{"compound": "VCrGaC", "space_group": "P3m1, no. 156", "system": "ordering with P3m1 symmetry, 33% of pairs unlike", "method": "hybrid DFT (HSE06)", "N(E) within ~0.4 eV of EF [states/eV per atom]": 0.424}
{"compound": "AlB4N5", "space_group": "I-4m2, no. 119", "system": "ε_biax = -1.5% in the (100) plane", "method": "LAK", "cell volume per atom [Å3/atom]": 6.6}
{"compound": "Pb3GeSe4", "space_group": "C2/m", "method": "PET-MAD-S 1.6 (machine-learned potential)", "remark": "doubtful: it includes the strain energy of another functional's geometry", "relative energy E_rel (reference: Pm ordering) [meV atom⁻¹]": -3.357}
{"compound": "La2Cu2Au3", "space_group": "C2/m, no. 12", "method": "DFT (PBEsol)", "N(E) within ~0.2 eV of EF [states/eV per atom]": 0.599}
{"compound": "ZrTa6C7", "space_group": "C2/m, no. 12", "system": "ε_biax = +1% in the (001) plane", "method": "DFT (r2SCAN)", "cell volume per atom [Å3/atom]": 11.5}
{"compound": "WP", "space_group": "I41md, no. 109", "method": "rMS-RPBEl", "cell volume per atom [Å3/atom]": 14.4, "observed": "WP (Pnma): volume 14.39 Å³/atom (diffraction)"}
{"compound": "CdIn2SiO6", "space_group": "R3", "system": "R3 order with 62% unlike pairs", "method": "hybrid DFT (HSE06)", "formation energy [eV atom⁻¹]": -1.78}
{"compound": "C3H20N4O10", "space_group": "Fmm2", "system": "at 1 GPa", "method": "r2SCAN+D3(BJ)-ATM", "cell volume per atom [Å3/atom]": 7.6, "observed": "C3H20N4O10 (Fmm2) at ambient pressure: volume 8.10 Å³/atom (diffraction)"}
{"compound": "Nb3VAu2", "space_group": "P1, no. 1", "method": "DFT (r2SCAN)", "N(E) within ~0.2 eV of EF [states/eV per atom]": 0.657}
{"compound": "Ti2NbCo6Ni3", "space_group": "R3m, no. 160", "system": "ε_biax = -1% in the (11-20) plane", "method": "DFT (r2SCAN)", "N(E) within ~0.4 eV of EF [states/eV per atom]": 0.924, "strain energy Es [meV atom⁻¹]": 3.149, "average of the two in-plane principal stresses (tension taken as positive) [GPa]": -4.491}
{"compound": "TiS2Br2", "space_group": "C2/m, no. 12", "method": "HSE06+D3", "cell volume per atom [Å3/atom]": 24.6}
{"compound": "NiOF3", "space_group": "C2/m, no. 12", "system": "uniaxial [010] strain of -0.8%", "method": "PBEsol+DMFT", "largest lasting magnetic moment of any d shell in the paramagnetic regime [μB]": 1.863, "largest equal-time local magnetic moment of any d shell [μB]": 1.897}
{"compound": "MnFePt2Ni4", "space_group": "Pmm2", "system": "+1.6% biaxial strain in the (001) plane, other dimensions held", "method": "BEEF-vdW", "net magnetic moment μ [μB per atom]": 1.25}
{"compound": "MgMnFe2N", "space_group": "P4/mmm, no. 123", "method": "DFT (LDA)", "N(E) within ~0.2 eV of EF [states/eV per atom]": 0.866, "spin polarization near the Fermi level [%]": -20.56, "largest single-site spin moment (m_max) [μB]": 1.288}
{"compound": "V2PdSi2", "space_group": "P4/mbm, no. 127", "system": "-2.25% biaxial strain in (001), no Poisson relaxation", "method": "DFT (r2SCAN)", "remark": "doubtful", "strain energy Es [meV atom⁻¹]": 21.45}
{"compound": "PbAg2GeO4", "space_group": "I222, no. 23", "system": "16 GPa", "method": "vdW-DF-C09", "average electron effective mass [mₑ]": 0.69}